1. monoclinic Mn$_2$SiGe [No. 4]: N12 net magnetic moment μ 0.48 μ_B/atom; vs experiment: MnSi0.5Ge0.5 (alloy, B20 cubic chiral, P213): saturation moment per atom = 0.5 μB (high-field magnetization)
2. tetragonal GaMn$_2$W [No. 123]: DFT (PBEsol) net magnetic moment μ 0.15 μ_B/atom
3. tetragonal PuSbTe [No. 129]: hybrid DFT (HSE06) net magnetic moment μ 1.63 μ_B/atom
4. orthorhombic Mn$_3$ZrHfGe$_4$ [No. 42]: DFT (r2SCAN) net magnetic moment μ 0.63 μ_B/atom
5. MnCo5 [P4/mmm], (101) surface, 4.7 Å film: hybrid DFT (HSE06) net magnetic moment μ 2.33 μ_B/atom
6. SrMnSi [P4/nmm], (100) surface, 3.9 Å film: DFT (PBEsol) net magnetic moment μ 0.85 μ_B/atom
7. VOF2 [Imm2], sheet, 2 layers: LDA+U net magnetic moment μ 0.25 μ_B/atom
8. Ta2VO6 [P-31m], (11-20) surface, 7.7 Å film: PBEsol+SOC net magnetic moment μ 0.26 μ_B/atom
9. monoclinic SnMnS$_4$ [No. 10], free-standing 2D crystal, 1 layer: rVV10 net magnetic moment μ 0.50 μ_B/atom
10. CrMgRbBr$_6$, (11$\bar{2}$0)-oriented film, about 10 Å thick, with Cl for the outermost Br: DFT (PBEsol) net magnetic moment μ 0.33 μ_B/atom
11. Ru3Pt2Ni [Cm], (010) surface, 4.1 Å film: DFT (PBEsol) net magnetic moment μ 0.23 μ_B/atom
12. monoclinic copper(II) hexafluorozirconate [No. 12], (001) slab, 12.4 Å film: r2SCAN+rVV10 net magnetic moment μ 0.12 μ_B/atom
13. monoclinic Ni$_6$Pd$_2$Fe [No. 12], (010) slab, 3.6 Å film: DFT (PBEsol) net magnetic moment μ 0.90 μ_B/atom
14. monoclinic Cu$_3$Co [No. 12], (010) slab, 3.7 Å film: WC net magnetic moment μ 0.43 μ_B/atom
15. tetragonal AlFe$_2$Cr [No. 123], (110) slab, 5.9 Å film: rev-vdW-DF2 net magnetic moment μ 0.00 μ_B/atom
16. OsMgO$_4$, (010)-oriented film, about 13 Å thick ({110} on the underlying tetragonal axes), with Se for the outermost O: DFT (r2SCAN) net magnetic moment μ 0.15 μ_B/atom